First-principles data

Q: What does r2SCAN+D3(BJ) give for a substitutional N impurity at the O site in ferroelectric lithium niobate (R3c) (1 out of 24)?
A: The calculated maximum bandgap in the neighbourhood of the Fermi energy is 1.603 eV and the calculated energy of the lowest unoccupied state relative to the highest occupied state is 1.142 eV.
In experiments on undoped LiNbO3 (R3c), the optical gap is 3.8 eV (optical absorption).

Q: What does GGA-PBEsol give for Pt (Fm-3m)?
A: The average volume per atom is 15.0 A^3/atom.
Experiment gives it a volume of 15.08 Å³/atom (diffraction).

Task: estimate the GGA-PBEsol result for Pb6Te2SeS3 (C2/m).
Answer: ΔH_f -0.47 eV atom⁻¹

Task: estimate the GGA-PBEsol result for Ti2Zn3Rh3 (Fmmm).
Answer: electronic density of states near the Fermi level (within about 0.4 eV) 0.561 states/eV per atom

Q: What does SCAN give for MgZn3S2Se2 (P3m1)?
A: The calculated maximum bandgap in the neighbourhood of the Fermi energy is 2.036 eV and the calculated energy of the lowest unoccupied state relative to the highest occupied state is 2.036 eV.

Task: estimate the GGA-PBE result for the neutral As vacancy (site 2 of 2) in GaAlAs2 (C222) (24-atom host supercell, chemical potentials taken from the elemental phases).
Answer: E_form 3.42 eV

Task: estimate the SCAN result for a substitutional Co impurity at the Ru site in filled skutterudite LaRu4P12 (1 out of 8) (remark: doubtful: it includes the strain energy of another functional's geometry).
Answer: substitution energy E_sub 0.05 eV

Q: What does MEAM (force field) give for Fe3Co(100) (Pmma) (t_film = 7.9 Å)?
A: The E_surf is 2.37 J m⁻².

Task: estimate the r²SCAN result for rutile tungsten dioxide(100) (P4_2/mnm) (t_film = 5.0 Å).
Answer: electronic density of states near the Fermi level (within about 0.2 eV) 0.487 states/eV per atom

Q: What does GGA-PBE give for InGaSb2(11-20) (P3m1) (t_film = 6.8 Å)?
A: The E_surf is 0.33 J m⁻².

Task: estimate the HSE03 result for the (11-20) surface of HgZnSe2 (P3m1) (8.3 Å film).
Answer: calculated direct gap E_g,dir 1.928 eV

Q: What does AM05 give for W3Au (Fm-3m) (remark: doubtful: the cell and its end members may not have kept one structure)?
A: The alloy formation energy referenced to the Im-3m phases of gold and tungsten is 553.1 meV per atom.

Q: What does RPBE give for the neutral P vacancy (site 2 of 3) in Ga5AlP3As3 (P1) (36-atom host supercell, chemical potentials taken from the elemental phases) (remark: doubtful: it includes the strain energy of another functional's geometry)?
A: The E_form is 2.66 eV.

Task: estimate the GGA-PBEsol result for a (010)-oriented film of PtNiSi2 (film thickness ~11 Å, plane indexed on the ordered lattice, Al replacing the outermost Si atoms).
Answer: mean NN distance 2.344 angstrom, vertical distance between the top and bottom atoms 9.696 angstrom and nearest-neighbor distance between a substituted site and the rest of the film 2.336 angstrom

Q: What does HSE06@PBE give for the (10-10) surface of KTlCl2 (P-3m1) (7.5 Å film)?
A: The electron affinity (EA) is 2.15 eV.

Q: What does rev-vdW-DF2 give for germanium diselenide (P-3m1)?
A: The electronic density of states near the Fermi level (within about 0.2 eV) is 0.316 states/eV per atom and the mean Fermi velocity ⟨v_F⟩ is 3.299 10⁵ m/s.